Simulation summary

Na3LiPu2Te6 (C2/m, #12) / r²SCAN+rVV10 / band centre from the valence band top (filled shells, Te 5p): -1.46 eV
AgBiMoO5 (C2/c, #15) / r²SCAN / electron mass (along b): 0.78 m_e / electron mass (at 5° from [10−1]): 0.91 m_e / electron mass (at 6° from [101]): 1.5 m_e
La2Pd4GaAl (P-3m1, #164) / r²SCAN / quadrupole coupling size (Ga): 41.1 MHz / highest NQR line (Ga): 20.6 MHz / field gradient Vzz (Al): 3.44 ×10²¹ V/m² / field gradient's asymmetry (Al): 0.00 / quadrupole coupling size (Al): 12.2 MHz / highest NQR line (Al): 3.65 MHz
ScCu6Au6 (Immm, #71) / r²SCAN / unscreened plasma energy of free electrons: 5.23 eV / least unscreened plasma energy over polarisations: 4.58 eV / plasmonic quality −ε1/ε2 at 633 nm: 0.55 / sunlight absorbed by an opaque piece: 28 % / daylight through a 10 nm film: 28 % / width of hyperbolic range: 0.00 eV
ZrIrPdGa (F-43m, #216), 193Ir Mössbauer spectroscopy / r²SCAN / isomer shift against Ir metal (Ir): 0.91 mm/s / quadrupole splitting (Ir): 0.00 mm/s
W3Mo (Cmcm) / r²SCAN / volume: 16 Å³/atom
Pd12AgSn3 (P4/mmm) / r²SCAN / interband ε2 (0.5 eV): 87 / interband ε2 (0.75 eV): 56 / interband ε2 (1 eV): 50 / interband ε2 (1.25 eV): 44 / interband ε2 (1.5 eV): 41 / interband ε2 (2 eV): 22
MgRhPdGe (F-43m, #216) / r²SCAN / absorption of a small sphere in water (400 to 700 nm): 21 μm²/μm³ / absorption of a small sphere in water (700 to 1350 nm): 9.6 μm²/μm³
ScIn7 (Fm-3m, #225) / r²SCAN / nearest neighbours (In–In): 3.27 Å / nearest neighbours (Sc–In): 3.27 Å
Cs3Y3ZrS8 (R-3m, #166) / HSE06 / theoretical least direct gap: 2.70 eV / theoretical band gap with spin-orbit coupling: 2.67 eV
C18H20N4NiO6 (P-1, #2) / r²SCAN+rVV10 / field gradient Vzz (Ni): -5.32 ×10²¹ V/m² / field gradient's asymmetry (Ni): 0.52 / quadrupole coupling size (Ni): 20.8 MHz / highest NQR line (Ni): 10.9 MHz
K2CdSb2 (C2/m), 121Sb Mössbauer spectrum / r²SCAN+rVV10 / mean isomer shift against InSb: -0.07 mm/s
Bi2GaTaO7 (Imma, #74) / r²SCAN / electron mass (along c): 0.43 m_e / electron mass (along a): 0.60 m_e / electron mass (along b): 0.71 m_e
hollandite-type MnO2 / HSE06 / theoretical least direct gap: 3.10 eV; vs measured: MnO2 (P42/mnm): band gap 0.26 eV (powder)
SmNi2B2 (C2/c, #15) / r²SCAN / reflectance (450 nm): 45 % / reflectance (550 nm): 52 % / reflectance (633 nm): 50 % / reflectance (650 nm): 50 %
ScNiIrSn (F-43m, #216) / r²SCAN / shear modulus: 46.7 GPa / Young's modulus: 128 GPa / Poisson ratio: 0.37 / density: 10.7 g/cm³ / hydrostatic bulk modulus: 166 GPa / universal anisotropy index: 3.9